Computed values

Formula  Space group  System  Method  Remark  Result  expt.
ZrTaNbSi6  P2, No. 3  -  PET-OMAD-S (machine-learned potential)  -  Voigt–Reuss–Hill shear modulus 108.3 GPa; Young's modulus (Voigt–Reuss–Hill average) 262.9 GPa; ν (Hill average) 0.214; aggregate compressional wave velocity V_P 6.716 km s⁻¹; v_t (polycrystal) 4.052 km s⁻¹; elastic Debye temperature θ_D 541.7 K  -
Ti6Al2C  P4/mmm  on the lattice of Ti6Ga2C  r²SCAN  -  average nearest-neighbor distance 2.411 Å; mean bond length between the Al site and its 12 nearest neighbours 2.887 Å  -
HfZrTiTe6  R3, No. 146  -  rVV10  -  ΔH_f -0.74 eV atom⁻¹  -
YTiB4  Pmmm, No. 47  1 + 1 superlattice  PBEsol  -  aggregate compressional wave velocity V_P 9.618 km s⁻¹; v_t (polycrystal) 6.154 km s⁻¹; elastic Debye temperature θ_D 931.0 K  -
BeZnTe2  P-4m2, No. 115  -0.8% uniaxial strain along [110]  r²SCAN  -  direction-averaged lattice contribution to the thermal conductivity at 300 K 20.27 W/(m·K); phonon thermal conductivity perpendicular to the c-axis at 300 K 21.33 W/(m·K); c-axis component of the lattice thermal conductivity tensor at 300 K 18.14 W/(m·K); directionally averaged lattice thermal conductivity at 300 K without isotope scattering 22.40 W/(m·K)  -
MgCd4Te5  I-4, No. 82  -  HSE06  -  calculated band-gap energy 1.86 eV  -
ZrNi2Ag3  P6/mmm, No. 191  -  HSE06  -  ΔH_f 0.27 eV atom⁻¹  -
NaScOsH6  F-43m  -  r2SCAN+rVV10+SOC  -  hole conductivity effective mass (directional harmonic mean) 3.510 mₑ  -
BaAlGaB2O7  R3  +2.4% uniaxial strain along [11-20], other dimensions held  HSE06  -  calculated E_g (direct) 6.054 eV  -
Sr2CaSnTe2Se2  P2/m  +1.2% shear strain between [001] and [010]  r²SCAN  -  average nearest-neighbor distance 3.149 Å; min. Sn–1NN distance 3.144 Å; maximum first-shell bond length around tin 3.172 Å  -
ScInAl2N4  C2/m, No. 12  -  BLYP  -  calculated E_g (direct) 2.139 eV  -
tungsten oxytribromide  C2/m, No. 12  -1% uniaxial strain along [100]  r2SCAN+rVV10  -  cell length a 12.95 Å; b lattice parameter 3.759 Å; lattice constant c 11.29 Å; crystallographic density D_x 5.952 g cm⁻³; average nearest-neighbor distance 2.245 Å; min. Br–1NN distance 2.414 Å  unstrained WOBr3 (phase not stated): density = 5.87 g/cm³
ZrNi2B2  I4/mmm, No. 139  -  r²SCAN  -  crystallographic density D_x 7.431 g cm⁻³; average nearest-neighbor distance 2.090 Å; cell length a 3.433 Å; lattice constant c 8.730 Å; mean bond length between the Zr site and its 16 nearest neighbours 2.682 Å  -
AgAuCuTaTe4  P222  -  HISS  -  mean atomic volume 30.8 A^3/atom  -
Ge8SiC  Imm2, No. 44  -  PBEsol  -  incompressibility 81 GPa  -
Na3LuI6  R3, No. 146  -  r²SCAN  -  mean atomic volume 38.4 A^3/atom  -
SrCaMgGa  F-43m  -  LDA  -  lowest q = 0 optical phonon frequency ν_opt (minus sign if imaginary) 87.35 cm^-1  -
Cd2Hg2SeTe3  P3m1, No. 156  -  PET-OMat-S (machine-learned potential)  without LO-TO splitting  highest-frequency Γ mode without LO–TO splitting 155 cm^-1  -
rock salt cadmium oxide  -  -  rev-vdW-DF2  -  crystallographic density D_x 7.991 g cm⁻³; average nearest-neighbor distance 2.372 Å; cell length a 4.744 Å; mean bond length between the Cd site and its 2 nearest neighbours 2.372 Å  density = 8.11 g/cm³ (crystalline), a = 4.7 Å
Au2SnGeAs2  P1  -  r²SCAN  -  mean atomic volume 23.6 A^3/atom  -
LiAgB2O4  I-4  -  r²SCAN  -  ΔH_f -1.96 eV atom⁻¹  -
bromine pentafluoride  Cmc2_1, No. 36  -  HSE06+D3(BJ)  without LO-TO splitting  highest-frequency Γ mode without LO–TO splitting 713 cm^-1  -
RbLiBr2  R-3m, No. 166  -  LDA  -  mean atomic volume 26.9 A^3/atom  RbLiBr2 (Cmcm): volume = 31.56 Å³/atom (diffraction)
Y6InAgZn4  I4/mmm, No. 139  -  vdW-DF2  -  ΔH_f -0.40 eV atom⁻¹  -
Ca3Tl3SeS2Cl3  Cm, No. 8  -1% uniaxial strain along [100]  r²SCAN  -  calculated band-gap energy 2.85 eV  -
La2CrMoO8  C2, No. 5  +3% uniaxial strain along [001], other dimensions held  r²SCAN  -  largest on-site spin moment 1.624 μB  -
Sr5LaMg2Ag4  I4/mmm  -  PBEsol+SOC  -  calculated band-gap energy 0.00 eV  -
YCo2Ge2  Fmmm  -  PBEsol+DMFT  -  largest screened d-shell local moment in the paramagnetic phase 0.205 μB; largest instantaneous d-shell moment m_inst 1.413 μB; m*/m_band 1.341  -
Hf4PdIn  P2/m  -  HSEsol+SOC  -  mean atomic volume 20.4 A^3/atom  -
Hf3RuZn2  P4/mmm, No. 123  -  PBEsol  -  basal-plane resistivity scaling figure of merit (ρ_0λ) 40.45 10⁻¹⁶ Ω m²; out-of-plane (c-axis) ρλ product 30.31 10⁻¹⁶ Ω m²; ν (Hill average) 0.310; aggregate compressional wave velocity V_P 4.350 km s⁻¹; v_t (polycrystal) 2.283 km s⁻¹; elastic Debye temperature θ_D 295.5 K  -
In2Sb2TeSe5  Pm, No. 6  -  HISS  -  hole conductivity effective mass (directional harmonic mean) 0.394 mₑ  -
Cs3Rb3Cl2Br4  C2, No. 5  -  MACE-MPA-0 (machine-learned potential)  -  ΔH_f -1.95 eV atom⁻¹  -